Calculations on S (sulfur) (space group P3121) with PBE+D3 yield a G_Hill of 7.99 GPa, a Young's modulus (Voigt–Reuss–Hill average) of 20.22 GPa, an elastic constant C11 of 12.60 GPa, an elastic constant C12 of 4.64 GPa and an elastic constant C13 of 7.90 GPa. Experiment gives S (Fddd) a Young's modulus of 19.4 GPa. Experiment gives S (orthorhombic, Fddd) a shear modulus of 5.3 GPa (single crystal, 298 K, isotropic average). Calculations on KGaSTe (space group R3m) with PET-MAD-S 1.6+D3(BJ) (machine-learned potential) yield a G_Hill of 15.96 GPa, a Young's modulus (Voigt–Reuss–Hill average) of 40.29 GPa, an elastic constant C11 of 48.26 GPa, an elastic constant C12 of 16.90 GPa, an elastic constant C13 of 16.26 GPa and an elastic constant C33 of 59.37 GPa. With PET-OMAD-S+D3(BJ) (machine-learned potential), we obtain for In2PCl (space group R3m) a G_Hill of 9.91 GPa, a Young's modulus (Voigt–Reuss–Hill average) of 26.41 GPa, an elastic constant C11 of 53.22 GPa, an elastic constant C12 of 27.95 GPa, an elastic constant C13 of 20.13 GPa and an elastic constant C33 of 23.60 GPa. With Stillinger-Weber (force field), we obtain for ordered HgTe0.75Se0.25 (space group P-43m) a G_Hill of 15.23 GPa, a Young's modulus (Voigt–Reuss–Hill average) of 41.01 GPa, an elastic constant C11 of 59.55 GPa, an elastic constant C12 of 36.82 GPa, an elastic constant C44 of 18.53 GPa and a Poisson's ratio ν_H in the Hill approximation of 0.346. With PBE+D3(BJ), we obtain for TlGaSeTe (space group P-6m2) (remark: doubtful) a G_Hill of 13.51 GPa, a Young's modulus (Voigt–Reuss–Hill average) of 34.63 GPa, an elastic constant C11 of 58.59 GPa, an elastic constant C12 of 18.23 GPa, an elastic constant C13 of 11.96 GPa and an elastic constant C33 of 41.48 GPa. With SevenNet-0 (machine-learned potential), we obtain for Co2NiSn6 (space group P-3m1) a G_Hill of 21.57 GPa, a Young's modulus (Voigt–Reuss–Hill average) of 59.96 GPa, an elastic constant C11 of 118.6 GPa, an elastic constant C12 of 75.29 GPa, an elastic constant C13 of 78.49 GPa and an elastic constant C33 of 113.5 GPa. With MACE-MPA-0 (machine-learned potential), we obtain for ScCu2GaO4 (space group P-31m) a G_Hill of 47.23 GPa, a Young's modulus (Voigt–Reuss–Hill average) of 126.6 GPa, an ω_max(Γ) of the simulation cell of 702.2 cm⁻¹, an energy difference ΔE with respect to the P-3m1 ordered configuration of 8.220 meV per atom, a Poisson's ratio ν_H in the Hill approximation of 0.340 and a speed of sound (longitudinal, polycrystalline) of 6.155 km/s. With PET-OMat-S+D3(BJ) (machine-learned potential), we obtain for ordered Sn0.125Si0.875C (space group R3m) a G_Hill of 165.9 GPa, a Young's modulus (Voigt–Reuss–Hill average) of 390.0 GPa, an elastic constant C11 of 434.2 GPa, an elastic constant C12 of 99.35 GPa, an elastic constant C13 of 55.18 GPa and an elastic constant C33 of 516.6 GPa. Calculations on anatase HfO2 (space group I41/amd) with GGA-PBE yield a G_Hill of 50.17 GPa, a Young's modulus (Voigt–Reuss–Hill average) of 138.0 GPa, an energy per atom referenced to the Pca21 structure of -34.61 meV per atom, a Poisson's ratio ν_H in the Hill approximation of 0.376 and a speed of sound (longitudinal, polycrystalline) of 5.530 km/s. Experimentally, HfO2 (P21/c) has a shear modulus of 109.2 GPa (powder, sonic resonance at room temperature). Experimentally, HfO2 (monoclinic, P21/c) has a Young's modulus of 240 GPa (298 K). Experimentally, HfO2 (phase not stated) has a Poisson's ratio of 0.25 (bulk value). Calculations on SrPbTi2O6 (space group Pmm2) with MACE-MPA-0 (machine-learned potential) yield a G_Hill of 49.83 GPa, a Young's modulus (Voigt–Reuss–Hill average) of 123.7 GPa, a Poisson's ratio ν_H in the Hill approximation of 0.241, a speed of sound (longitudinal, polycrystalline) of 4.821 km/s, a transverse acoustic velocity v_T in polycrystalline form of 2.816 km/s and a Debye temperature from elastic wave velocities of 396.9 K. With PET-OMat-S (machine-learned potential), we obtain for Ti4TaNb2Al9 (space group Pmmm) a G_Hill of 51.45 GPa and a Young's modulus (Voigt–Reuss–Hill average) of 135.1 GPa. With PET-MAD-S 1.6 (machine-learned potential), we obtain for Sn2C5Si (space group P3m1) a G_Hill of 23.73 GPa, a Young's modulus (Voigt–Reuss–Hill average) of 67.72 GPa, an elastic constant C11 of 167.2 GPa, an elastic constant C12 of 154.6 GPa, an elastic constant C13 of 102.3 GPa and an elastic constant C33 of 376.9 GPa.